DFT results

orthorhombic ScHfNO₂ (#24), ε_biax = +1% in the (001) plane; mBEEF; average electron effective mass 0.71 m_e
AuCu3-type YSn₃; PET-MAD-S 1.6 (machine-learned potential); lowest zone-center optical phonon frequency (negative if imaginary) 53.06 cm-1
cubic NbMnNiAl (#216); DFT-r2SCAN; mean atomic volume 13.2 Å3/atom
cubic MgNbCu₂ (#225); HISS; elastic stiffness constant C44 87.12 GPa; polycrystalline Poisson's ratio ν (Hill average) 0.294; aggregate compressional wave velocity VP 5.572 km/s; polycrystalline transverse sound velocity 3.010 km/s; Debye temperature from elastic constants 407.2 K
hexagonal tungsten diselenide (#187); GFN1-xTB (tight binding) (remark: doubtful: it relaxed to a cell whose proportions differ from the given one's by over 8%); harmonic average of the effective mass of holes over crystal directions 0.921 m_e; vs expt.: WSe2 (monolayer, P63/mmc): hole mass = 0.45 m_e (monolayer, temperature dependence of Shubnikov-de Haas oscillation amplitude)
rhombohedral Ba₂LaTaO₆ (#148); DFT-HSE06 (remark: doubtful: the cell's symmetry or starting geometry may have kept it from a lower structure); computed minimum vertical band gap 5.271 eV; harmonic average of the effective mass of holes over crystal directions 1.856 m_e
orthorhombic Tl₂PdS₂ (#36); DFT-HSE06; computed VBM–CBM gap 0.54 eV
cubic Cs₂LiOsC₆N₆ (#225); MS1; computed VBM–CBM gap 0.00 eV
tetragonal Li₁₀SiP₂Se₁₂ (#105), +1% uniaxial strain parallel to [100]; N12; computed minimum vertical band gap 1.662 eV
tetragonal Pd₅SnP (#123); vdW-DF3-opt2; E_f -0.52 eV atom⁻¹
TiMoS2Te2 (P3m1), on the lattice of ZrMoS2Te2; r2SCAN+D3(BJ); computed VBM–CBM gap 0.00 eV
orthorhombic Ba₂CoZnN₂ (#47); PET-OMat-S (machine-learned potential); Debye temperature from elastic constants 291.9 K
monoclinic LaAlSiO₅ (#15); DD-r2SCANH; computed VBM–CBM gap 8.19 eV
orthorhombic Mn₃Ni₅ (#65); PET-OMat-S (machine-learned potential); lowest zone-center optical phonon frequency (negative if imaginary) 127.8 cm-1
cubic TaCu (#221); MS2 (remark: doubtful); average Fermi velocity 3.644 10⁵ m/s
tetragonal CoIn₂Ni₂ (#107); PET-OMat-S (machine-learned potential); bulk modulus B0 123 GPa
orthorhombic Ni₆Pd₂Sn₃Sb (#25); DFT-r2SCAN; D(E) averaged from about 0.4 eV below to about 0.4 eV above EF 0.609 states/eV per atom
Pt9AuSn2 (P4/mmm); BLYP; D(E) averaged from about 0.4 eV below to about 0.4 eV above EF 0.781 states/eV per atom
tetragonal Pb₃CdS₄ (#139); vdW-DF-C09; D(E) averaged from about 0.4 eV below to about 0.4 eV above EF 0.052 states/eV per atom
Nb3W2 (C2/m), on the lattice of V3W2; DFT-PBEsol; bulk modulus B0 442 GPa
tetragonal NpRh₂Ge₂ (#139), ε_biax = +0.5% in the (110) plane; CHGNet 0.3.0 (machine-learned potential); mean atomic volume 18.1 Å3/atom
rhombohedral Si₃Cr₂C₂N₃ (#160), at a pressure of 16 GPa; r2SCAN+rVV10; net magnetic moment μ 0.50 μB per atom
hexagonal Mn₄HgGaC₂ (#187), spins antiparallel between neighbouring (112̄0) planes; DFT-r2SCAN; mean atomic volume 12.4 Å3/atom
Hf₄ZrSe₁₀, isolated sheet; optPBE-vdW; EA 5.11 eV
trigonal Hf₃ZrC₂S₂ (#164); PET-OMat-S (machine-learned potential); bulk modulus B0 162 GPa
orthorhombic antimony sulfide; HSE06+D3(BJ); threshold energy for strong absorption (10 per micrometer) 2.148 eV; power reflection coefficient at 589 nm 44.83 %; 589 nm refractive index 5.034; 589 nm extinction coefficient 0.302; 193 nm refractive index 1.064; 193 nm extinction coefficient 2.177; vs expt.: refractive index = 4.49 (stibnite, single crystal, at 589 nm, smaller of two measured principal indices)
monoclinic Ru₄Rh₂NiAl₇ (#12), at a pressure of 6 GPa; DFT-r2SCAN; maximum distance from Ru to its first-shell neighbors 2.966 angstrom; dilatation ΔV/V -2.619 %
trigonal NdAlSi₂ (#164), +2.4% (0001) biaxial strain, out-of-plane dimension fixed; HISS; D(E) averaged from about 0.2 eV below to about 0.2 eV above EF 0.253 states/eV per atom; spin polarization near the Fermi level 5.41 %; largest local magnetic moment (spin contribution) 3.049 μB; elastic strain energy 14.26 meV per atom; mean in-plane normal stress in the tension-positive convention 4.466 GPa
triclinic C₁₀H₆Cl₂N₂S₂ (#2), at a pressure of 1 GPa; HSE06+D3; computed VBM–CBM gap 3.32 eV
trigonal La₂SiBr₂ (#164); DFT (LDA); computed minimum vertical band gap 0.234 eV
Bi4Ti3O12 (I4/mmm), at 5 GPa; WC; computed VBM–CBM gap 1.75 eV; vs expt.: Bi4Ti3O12 (phase not stated) at ambient pressure: band gap = 3.2 eV
tetragonal Na₂CAs₂ (#139); WC (remark: without LO-TO splitting); highest-frequency Γ mode without LO–TO splitting 1047 cm-1